Task: estimate the GGA-PBEsol result for Cu2Al3 (P-3m1).
Answer: average volume per atom 14.5 Å³/atom

Q: What does HSE give for AlBAs2 (P-4m2) (-0.75% biaxial strain in the (001) plane) (remark: without LO-TO splitting)?
A: The maximum zone-center phonon frequency (no LO-TO splitting) is 650 cm^-1.

Q: What does HSE give for MgCdO2 (R3m)?
A: The calculated energy band gap is 2.18 eV.

Q: What does HSE give for FrNbN2 (Fd-3m)?
A: The calculated energy band gap is 2.57 eV.

Task: estimate the GGA-PBEsol result for YScAu2Ga2 (P-3m1) (remark: without LO-TO splitting).
Answer: maximum zone-center phonon frequency (no LO-TO splitting) 226 cm^-1

Task: estimate the HISS result for V2In (I4/mmm) (+3% uniaxial strain along [001], other dimensions held).
Answer: calculated energy band gap 0.00 eV

Q: What does r²SCAN give for SnSi5C6 (P3m1)?
A: The min. optical phonon freq. at Γ (imag. as negative) is 97.07 cm^-1, the average κL at 300 K is 149.3 W m-1 K-1, the κL perpendicular to c at 300 K is 195.7 W m-1 K-1 and the directionally averaged lattice thermal conductivity at 300 K without isotope scattering is 186.1 W m-1 K-1.

Q: What does PET-MAD-S 1.6 (machine-learned potential) give for BaPtZnGa2 (I-4m2)?
A: The min. optical phonon freq. at Γ (imag. as negative) is 36.94 cm^-1.

Task: estimate the DFT-LDA result for In5GaP6 (P-4m2).
Answer: average volume per atom 24.0 Å³/atom

Task: estimate the optB86b-vdW result for AgGeSiAsP2 (P1).
Answer: DOS near EF (about ±0.4 eV) 0.173 states/eV per atom

Q: What does GGA-PBEsol give for RbNaO (R-3m) (remark: doubtful: two programs disagree under PBEsol)?
A: The average volume per atom is 22.7 Å³/atom.

Q: What does GGA-PBEsol give for Ca2CdO3 (P-3m1)?
A: The min. optical phonon freq. at Γ (imag. as negative) is 107.3 cm^-1, the average κL at 300 K is 7.360 W m-1 K-1, the κL perpendicular to c at 300 K is 8.479 W m-1 K-1, the c-axis κ_lat at 300 K is 5.123 W m-1 K-1 and the directionally averaged lattice thermal conductivity at 300 K without isotope scattering is 7.473 W m-1 K-1.

Q: What does MACE-MPA-0 (machine-learned potential) give for MnP-type PtSi (+1% uniaxial strain along [001])?
A: The average volume per atom is 15.2 Å³/atom.
When unstrained PtSi (Pnma) is measured, the volume is 14.95 Å³/atom (diffraction).

Task: estimate the r²SCAN result for Sr2LaTaO6 (C2/m).
Answer: harmonic mean of the directional hole effective masses 3.226 m_e

Task: estimate the GGA-PBEsol result for Ag2AuCoO4 (Pm) (on the lattice of Na2AuCoO4).
Answer: average nearest-neighbor distance 1.987 Å and average Ag-site bond length (6 nearest neighbors) 2.468 Å

Task: estimate the r²SCAN+D3(BJ) result for LuGaTe3 (Cmc21).
Answer: average volume per atom 32.9 Å³/atom

Task: estimate the GGA-PBEsol result for MgSnPAs (Cc).
Answer: ΔHf -0.28 eV/atom

Task: estimate the GGA-PBEsol result for ZrTa2W3 (P4/mmm).
Answer: ΔHf 0.02 eV/atom

Task: estimate the r²SCAN result for Ca4AsBiO (I4mm).
Answer: calculated smallest direct gap 1.625 eV

Task: estimate the HSE result for GeAs2S4 (R-3m).
Answer: calculated smallest direct gap 1.162 eV

Q: What does r²SCAN give for Ca4PbTe5 (I4/mmm)?
A: The harmonic mean of the directional hole effective masses is 0.184 m_e.

Q: What does r²SCAN give for CaC2-type BaO2 (+3% shear strain between [001] and [110]) (remark: without LO-TO splitting)?
A: The maximum zone-center phonon frequency (no LO-TO splitting) is 911 cm^-1.
Experimentally, unstrained BaO2 (I4/mmm) has a highest zone-centre phonon of 843 cm⁻¹ (powder, Raman).

Task: estimate the r²SCAN result for rutile IrO2 (+2% uniaxial strain along [110]).
Answer: average volume per atom 10.8 Å³/atom
In the lab, unstrained IrO2 (P42/mnm) shows a volume of 10.68 Å³/atom (diffraction).

Q: What does MACE-MPA-0 (machine-learned potential) give for Ti4TaAg3Al2 (P4mm)?
A: The ΔHf is -0.09 eV/atom.

Q: What does r²SCAN give for Fe3Al (Fm-3m) (+2% biaxial strain in the (001) plane, other dimensions held)?
A: The total magnetic moment per atom is 1.91 μB/atom.
Measurements on unstrained Fe3Al (Fm-3m) find a saturation moment per atom of 1.3 μB.

Q: What does PBEsol+DMFT give for NiAg3 (Pmmm)?
A: The long-time d-shell moment in the paramagnet (maximum over sites) is 0.430 Bohr magnetons, the largest equal-time local magnetic moment of any d shell is 0.992 Bohr magnetons and the ratio of the quasiparticle effective mass to the band mass is 2.212.

Q: What does GGA-PBEsol give for FeMnO3 (R-3)?
A: The calculated energy band gap is 0.00 eV.

Task: estimate the PBE0 result for Ag2MgSnCl6 (R3).
Answer: average volume per atom 25.1 Å³/atom

Task: estimate the GGA-PBEsol result for CaRhAl (P-62m).
Answer: ΔHf -0.59 eV/atom

Task: estimate the revTPSS result for Ti3Mo2Pd (P4/mmm) (remark: doubtful: it includes the strain energy of another functional's geometry).
Answer: ΔHf -0.29 eV/atom

Task: estimate the r²SCAN+D3(BJ) result for In6PAs5 (C222).
Answer: average volume per atom 27.6 Å³/atom

Q: What does HSE give for Ca2SSe (P4/mmm)?
A: The calculated energy band gap is 3.21 eV.